We ran PET-OMAD-S+D3(BJ) (machine-learned potential) on NaPSSe (space group R3m) and found that its bulk modulus is 57 GPa.
When tetragonal SnZrBa₂O₆ (space group P4/mmm, #123) is calculated with rigid-ion Morse (force field), the bulk modulus is 167 GPa.
When monoclinic SnHfSr₂O₆ (space group C2/m, #12) is calculated with DFT (PBEsol), the bulk modulus is 163 GPa.
We ran DFT (PBEsol) on TiSiO4 (space group Cmmm) and found that its bulk modulus is 257 GPa.
When monoclinic FeMnB₈ (space group C2/m, #12) is calculated with PET-OMat-S (machine-learned potential), the bulk modulus is 265 GPa.
When orthorhombic V₂HfO₆ (space group C222, #21) is calculated with PET-OMat-S (machine-learned potential), the bulk modulus is 12 GPa.
We ran DFT (PBE) on w-indium nitride and found that its bulk modulus is 113 GPa. In experiments on it, the bulk modulus is 125.5 GPa (powder, x-ray diffraction in a diamond-anvil cell).
When trigonal Ga₆NP₂As₃ (space group P3m1, #156) is calculated with MACE-MPA-0 (machine-learned potential), the bulk modulus is 74 GPa.
We ran PET-OMat-S (machine-learned potential) on triclinic Al₂GaInSc₂N₆ (space group P1, #1) and found that its bulk modulus is 186 GPa.
When trigonal BAl₂Sb₂As (space group P3m1, #156) is calculated with SevenNet-l3i5 (machine-learned potential), the bulk modulus is 57 GPa.
When trigonal ordered In₀.₂₅Ga₀.₇₅S (space group P3m1, #156) is calculated with PET-MAD-S 1.6+D3(BJ) (machine-learned potential), the bulk modulus is 38 GPa.
When trigonal InSc₂N₃ (space group P3̄m1, #164) is calculated with DFT (PBEsol), the bulk modulus is 202 GPa.